formula & space group & system & theory & remark & result & experiment \\
\hline
TiSeTe & - & sheet & DFT-PBE & - & lattice parameter along the a axis 3.642 Å; mean nearest-neighbor separation 2.629 Å; distance between the outermost atomic planes 3.283 Å; shortest center-to-vertex distance in the Ti coordination polyhedron 2.541 Å; maximum first-shell Ti–neighbour separation r$_{max}$ 2.805 Å & - \\
ZrCoAs & F$\bar{4}$3m & - & DFT-PBE & without LO-TO splitting & highest optical phonon frequency at Γ 247 1/cm & - \\
SiC & P63/mmc & - & non-SCC DFTB (tight binding) & - & total-energy difference E − E_P3m1 1021 meV/atom & - \\
SrRuO3 & I4/mcm & -1% biaxial strain in the (001) plane & MACE-MPA-0 (machine-learned potential) & - & volume per atom 12.4 Å³/atom & unstrained SrRuO3 (Pnma): volume = 12.08 Å³/atom (diffraction) \\
ordered PdGe$_{0.5}$Si$_{0.5}$ & P2$_1$/m & - & DFT-PBE & - & DOS near E$_F$ (about ±0.2 eV) 0.288 states/eV per atom & - \\
FePt & R-3m & - & AM05 & - & DOS near E$_F$ (about ±0.2 eV) 0.768 states/eV per atom; Fermi velocity averaged over the Fermi surface 4.405 10⁵ m/s; DOS spin polarization near E$_F$ -50.37 %; largest on-site spin moment 2.828 μ_B & FePt (CuAuI type, P4/mmm): ordered moment = 2.8 μB (for Fe, 300 K, atomically ordered) \\
In$_2$Ga$_4$As$_5$Sb & P3m1 & - & PET-OMat-S (machine-learned potential) & - & formation enthalpy -0.22 eV/atom & - \\
ZnGa2PbO6 & P-6m2 & - & DFT-r2SCAN & - & formation enthalpy -1.20 eV/atom & - \\
L12 TaCo$_3$ & Pm$\bar{3}$m & external pressure of 5 GPa & DFT-r2SCAN & doubtful: it includes the strain energy of another functional's geometry & ΔH relative to R$\bar{3}$m 0.90 meV/atom & - \\
ZrSeS & - & 2D form & DFT-PBE & - & EA 5.17 eV & - \\
In$_3$SbP$_2$ & Cc & - & MACE-MPA-0+D3(BJ) (machine-learned potential) & - & lowest zone-centre optic mode frequency (negative when imaginary) 43.20 1/cm & - \\
silver lanthanum double tungstate & C2/m & -1% isotropic strain within the (001) plane & HSE06@PBE & - & calculated bandgap energy 4.71 eV & - \\
DyMnZn4 & Pmma & - & DFT-PBE & - & formation enthalpy -0.10 eV/atom & - \\
KBiTe$_2$ & R$\bar{3}$m & - & DFT-PBE & - & volume per atom 38.1 Å³/atom & - \\
GaB$_3$As$_2$Sb$_2$ & P3m1 & - & DFT-PBEsol & - & theoretical density 5.734 g/cm³; mean nearest-neighbor separation 2.178 Å; lattice parameter along the a axis 3.672 Å; unit cell dimension c 12.29 Å; average B-site bond length (4 nearest neighbors) 2.221 Å & - \\
platinic oxide & - & 2D form & DFT (LDA) & - & calculated minimum direct energy gap 2.236 eV & - \\
PbSnO$_2$ & Cmc2$_1$ & - & r²SCAN+rVV10 & - & effective mass of electrons 0.29 m0 & - \\
LaBCO & Pmmm & +1% isotropic strain within the (001) plane & DFT-r2SCAN & - & maximum first-shell La–neighbour separation r$_{max}$ 2.526 Å; perpendicular strain ε$_⊥$ along the (001) normal -0.802 % & - \\
Li2TiMoO6 & R-3 & on the lattice of Li2HfMoO6 & PBEsol+U & - & calculated bandgap energy 1.59 eV & - \\
ordered HgSe$_{0.5}$Te$_{0.5}$ & P$\bar{4}$m2 & -4.5% axial strain in the [001] direction & revTPSS & - & calculated bandgap energy 0.00 eV & - \\
CsCl-type SiRu & - & +0.8% isotropic strain within the (001) plane & DFT-PBEsol & - & E$_{strained}$ − E$_{unstrained}$ 2.864 meV/atom; average of the two in-plane principal stresses (tension taken as positive) 4.666 GPa & - \\
ordered Al$_{0.25}$Ga$_{0.75}$P & P$\bar{4}$3m & -1.5% isotropic strain within the (001) plane & DFT-PBEsol & - & volume per atom 19.9 Å³/atom & - \\
Pd$_3$Ni$_4$Ge$_4$Si & I4mm & - & PET-OMat-S (machine-learned potential) & - & G$_{VRH}$ 15.05 GPa; Young's modulus E in the Hill approximation 43.60 GPa; C$_{11}$ 189.2 GPa; C$_{12}$ 108.0 GPa; C$_{13}$ 114.7 GPa; C$_{33}$ 240.6 GPa & - \\
NbW$_2$MoSe$_8$ & Pmm2 & +0.75% isotropic strain within the (010) plane & PBE+D3(BJ) & - & E$_{strained}$ − E$_{unstrained}$ 1.438 meV/atom; average of the two in-plane principal stresses (tension taken as positive) 1.608 GPa & - \\